{"compound": "Ni3MgB", "space_group": "Pm-3m, no. 221", "method": "r²SCAN+rVV10", "density [g/cm^3]": 6.31, "formation energy with respect to competing phases [meV per atom]": 80, "cohesive energy per atom [eV per atom]": 4.79, "DOS at the Fermi level [per eV per atom]": 0.63}
{"compound": "ReNb35N18(010) surface", "space_group": "Cm, no. 8", "method": "r2SCAN", "workfunction [eV]": 3.90}
{"compound": "Bi2Se3", "space_group": "P-3c1, no. 165", "observed": "Bi2Se3 (tetradymite, R-3m): band gap = 0.27 eV (298 K)", "method": "HSE06", "calculated E_g [eV]": 0.91}
{"compound": "ordered Mg0.75Zn0.25O", "space_group": "I4/mmm, no. 139", "method": "HSE06", "calculated minimum direct band gap [eV]": 5.50}
{"compound": "rhombohedral perovskite AlBiO3", "system": "ion: Cu, by: interstitial, directions: 1", "method": "a learned potential (on structures that it relaxed and DFT didn't)", "lowest barrier to long-range interstitial Cu migration from a machine-learned interatomic potential [eV]": 1.18}
{"compound": "rhombohedral YOF", "method": "an estimate of Ce³⁺'s light (PBEsol ΔSCF and a learned potential's force constants, scaled to measurement)", "estimated Ce³⁺ 5d→4f emission energy [eV]": 3.32}
{"compound": "BiLa3O3", "space_group": "P4_2/mnm, no. 136", "method": "r²SCAN+rVV10", "total magnetic moment per atom [Bohr magnetons per atom]": 0.00}
{"compound": "K8SiTe3F6", "space_group": "Pm-3m, no. 221", "method": "HSE06", "mean atomic volume [Å³ per atom]": 30.4}
{"compound": "Cs3SeS4", "space_group": "P-1, no. 2", "method": "r²SCAN+rVV10", "formation energy from the elements [eV per atom]": -0.92}
{"compound": "TaHf2RbN4", "space_group": "P-6m2, no. 187", "method": "r2SCAN", "B_0 [GPa]": 178}
{"compound": "CsAgTe", "space_group": "R-3", "system": "(01-12) surface", "method": "r²SCAN+rVV10", "remark": "perhaps lowered by a distortion", "surface energy per unit area [J m-2]": 0.27}
{"compound": "CuCoFe4As4", "space_group": "I-4, no. 82", "method": "r2SCAN", "density [g/cm^3]": 7.21, "formation energy with respect to competing phases [meV per atom]": 119, "cohesive energy per atom [eV per atom]": 3.90, "DOS at the Fermi level [per eV per atom]": 0.30}